Calculated properties

[r2SCAN meta-GGA] wurtz-stannite Ag2HgGeS4 in Pmn21: bulk modulus = 58 GPa
[r2SCAN meta-GGA] ZnMo2O7 in P21: electronic permittivity = 3.13, lowest optical vibration at Γ = 21 cm⁻¹, highest vibration at Γ, with the longitudinal shift = 996 cm⁻¹, mean frequency of the polar vibrations = 107 cm⁻¹
[r2SCAN+U] Ba₂CuScO₄ in #123: density = 5.46 g/cm³, energy above competing phases = -38 meV/atom
[HSE06 hybrid DFT] zinc diarsenide (ZnAs₂) in #98: calculated least direct gap = 1.54 eV; vs measured: ZnAs2 (monoclinic, P21/c): band gap = 1.05 eV (exciton optical spectroscopy)
[HSE06 hybrid DFT] Ga₃O₃N in #166: calculated band gap = 3.39 eV
[r2SCAN meta-GGA] Sr₂RuN₂ in #139: shear modulus = 39 GPa, Young's modulus = 99 GPa
[r2SCAN meta-GGA] MnPtO4 in I41md: density = 8.65 g/cm³, energy above competing phases = 21 meV/atom, cohesive energy = 4.65 eV/atom
[r2SCAN+rVV10] ordered Cd₀.₇₅Zn₀.₂₅S in #121, (110) slab: surface energy = 0.61 J/m2
[r2SCAN meta-GGA] ScCu₃Al₂ in #194, (0001) slab: surface energy = 1.69 J/m2
[r2SCAN meta-GGA] Sc₂Si in #62: shear modulus = 50 GPa, Young's modulus = 125 GPa
[rev-vdW-DF2] lithium zirconium nitride (Li₂ZrN₂) in #164: calculated band gap = 1.71 eV
[Boltzmann equation in the hybrid HSE06, with N's mass set to 28] orthorhombic zinc tin nitride in #33, temperature: 300, mass of: N, mass: 28.0: mean lattice thermal conductivity at 300 K by the Boltzmann equation in HSE06, with one element's mass changed = 37.17 W/(m K), lattice thermal conductivity in its best direction at 300 K by the Boltzmann equation in HSE06, with one element's mass changed = 37.81 W/(m K), lattice thermal conductivity in its worst direction at 300 K by the Boltzmann equation in HSE06, with one element's mass changed = 36.04 W/(m K), ratio of the best direction's lattice thermal conductivity to the worst's at 300 K by the Boltzmann equation in HSE06, with one element's mass changed = 1.05, mean lattice thermal conductivity with one isotope of each element at 300 K by the Boltzmann equation in HSE06, with one element's mass changed = 38.87 W/(m K), mean width of the phonons, as a share of their frequency, at 300 K by the Boltzmann equation in HSE06, with one element's mass changed = 0.70 %
[r2SCAN meta-GGA] Mo₃NiB₃ in #63: bulk modulus = 319 GPa
[r2SCAN meta-GGA] Pd₅SnSe₂ in #139: phonon-limited resistivity at 300 K = 46.9 μΩ cm
[HSE06 with spin-orbit coupling where it matters, at 300 K] Cd₂OS in #122: density-of-states mass of the holes in HSE06 = 1.26 mₑ
[strained cells' stresses (r2SCAN)] NaP₅ in #62: longitudinal modulus, as AMSET was given it = 70 GPa
[r2SCAN meta-GGA] ordered Mg₀.₈Cd₀.₂Se in #82: net moment = 0.00 μB/atom
[r2SCAN, quasi-harmonic to first order] CaAl₂Si₆O₁₆ in #1: mean linear thermal expansion at 300 K by r2SCAN = 0.46 10⁻⁶/K, mean linear thermal expansion from 300 to 1000 K by r2SCAN = 1.8 10⁻⁶/K, mean Grüneisen parameter at 300 K by r2SCAN = 0.04, thermal pressure coefficient at 300 K by r2SCAN = 0.08 MPa/K
[r2SCAN+rVV10] Na₄SnSe₄ in #114: static permittivity = 8.2
[RPBE] Gd₂GaSbO₇ in #74, compare: mixture: volume in RPBE = 13.03 Å³ per atom, formation energy in RPBE = -2.310 eV per atom, largest moment on an atom in RPBE = 6.80 μB
[r2SCAN+rVV10] Dy2Sc in P63/mmc, (0001) surface: work function = 3.49 eV
[r2SCAN meta-GGA] SrAu₃In₃ in #59: net moment = 0.00 μB/atom
[r2SCAN meta-GGA] tetragonal barium titanate in #99: energy of formation = -3.41 eV/atom; vs measured: formation enthalpy = -1659.8 kJ/mol, or -3.4405 eV/atom (298 K)
[r2SCAN meta-GGA] magnesium peroxide (MgO₂) in #205: bulk modulus = 143 GPa